Computed values

manganese bismuth in P63/mmc, under 1.5 GPa pressure by PBEsol => total magnetic moment per atom 1.65 μB per atom [experimental value: MnBi (NiAs type, low-temperature phase, P63/mmc) at ambient pressure: saturation moment per atom = 1.92 μB]
W2GeSi3 in Amm2, -1.5% biaxial strain in the (100) plane by PBEsol => longest W–neighbour distance in the first coordination sphere 2.648 Å, relative change in the (100) interplanar spacing 0.535 %
Ag1 Cu1 In4 in I422, +3% strain along the [001] axis, no transverse cell relaxation by r2SCAN+D3(BJ) => average DOS within approximately ±0.2 eV of the Fermi level 0.382 states/eV per atom, σ_uniaxial (tensile > 0) 2.167 GPa
Al1 As1 Ga5 P5 in Cm, -0.5% isotropic strain within the (001) plane by GFN1-xTB (tight binding) => strain energy 0.392 meV atom⁻¹, mean in-plane stress σ∥ (positive = tensile) -0.529 GPa
cadmium diarsenide in I4122, +3% (001) biaxial strain, out-of-plane dimension fixed by PBE0 => computed electronic band gap 1.55 eV [experimental value: unstrained CdAs2 (I4122): band gap = 1.0 eV (approximate value, crystalline)]
Mo1 Te4 W1 in P-6m2 by rev-vdW-DF2 => lattice parameter a 3.535 Å, lattice parameter c 14.09 Å, crystal density 8.609 g/cm³, mean nearest-neighbour distance 2.734 Å
Ge4 Si3 Sn1 in Amm2, -3% isotropic strain within the (010) plane by PBE => mean atomic volume 22.8 Å3/atom
Hg2SSe in R-3m by PBE (remark: doubtful: it includes the strain energy of another functional's geometry) => ΔHf 0.00 eV/atom
Cl1 O4 Tl1 in F-43m by r²SCAN => electron effective mass m* 0.78 mₑ
TaAs in P-62m by PBE => single-crystal elastic constant C33 237.9 GPa, single-crystal elastic constant C44 63.65 GPa, Poisson's ratio (Hill) 0.363, longitudinal wave speed cL in a polycrystal 4.278 km/s, polycrystalline shear wave velocity 1.983 km/s, θD^el 243.8 K
Bi1 Br2 F2 Na1 in P4mm, +2% (001) biaxial strain, out-of-plane dimension fixed by WC => computed lowest direct band-gap energy E_dir 1.568 eV
Li6PbO5 in I4mm by MACE-MPA-0 (machine-learned potential) => compression modulus 84 GPa
Al1 Co2 Fe1 in Cmmm by LDA (remark: doubtful: it includes the strain energy of another functional's geometry) => total energy with respect to the Cmmm configuration with 50% unlike-atom pairs -5.119 meV atom⁻¹
rock-salt gallium(III) nitride by r²SCAN (remark: without LO-TO splitting) => highest phonon wavenumber at q = 0 (without LO–TO splitting) 252 cm-1 [experimental value: GaN (F-43m): highest zone-centre phonon = 552 cm⁻¹]
Ca3BN2Br3 in R32, +1% biaxial strain in the (0001) plane by r²SCAN => lattice parameter a 16.18 Å, lattice parameter c 11.94 Å, crystal density 2.936 g/cm³, mean nearest-neighbour distance 2.223 Å, shortest center-to-vertex distance in the Ca coordination polyhedron 2.304 Å, longest Ca–neighbour distance in the first coordination sphere 2.363 Å
HfTaNb2C4 in P-6m2, -0.75% uniaxial strain along [0001] by PBEsol => average DOS within approximately ±0.2 eV of the Fermi level 0.315 states/eV per atom
CO2 in P6222 by PBEsol => electron effective mass m* 1.17 mₑ
Cd1 Mg1 O4 Zn2 in Pm by MACE-MPA-0 (machine-learned potential) (remark: without LO-TO splitting) => highest phonon wavenumber at q = 0 (without LO–TO splitting) 547 cm-1
Al3 In1 O8 Zn2 in R-3m by PBEsol => mean atomic volume 10.3 Å3/atom
Cd1 Cu1 in Pm-3m, +1.5% isotropic strain within the (001) plane by PBEsol => average DOS within approximately ±0.2 eV of the Fermi level 0.257 states/eV per atom, mean Fermi speed 14.03 10⁵ m/s, mean in-plane stress σ∥ (positive = tensile) 0.379 GPa
half-Heusler AuMnSb by PBE (remark: not the ground state) => total magnetic moment per atom 1.55 μB per atom
Br2 Cl2 Ga1 In1 in C2/m by LDA => mean atomic volume 25.1 Å3/atom
Ge2 O6 Sn1 in C2, C2 configuration, 33% heteroatomic pairs by r²SCAN => mean atomic volume 14.5 Å3/atom
Be2 Co1 Cr1 in Fm-3m by r2SCAN+rVV10 => total magnetic moment per atom 0.86 μB per atom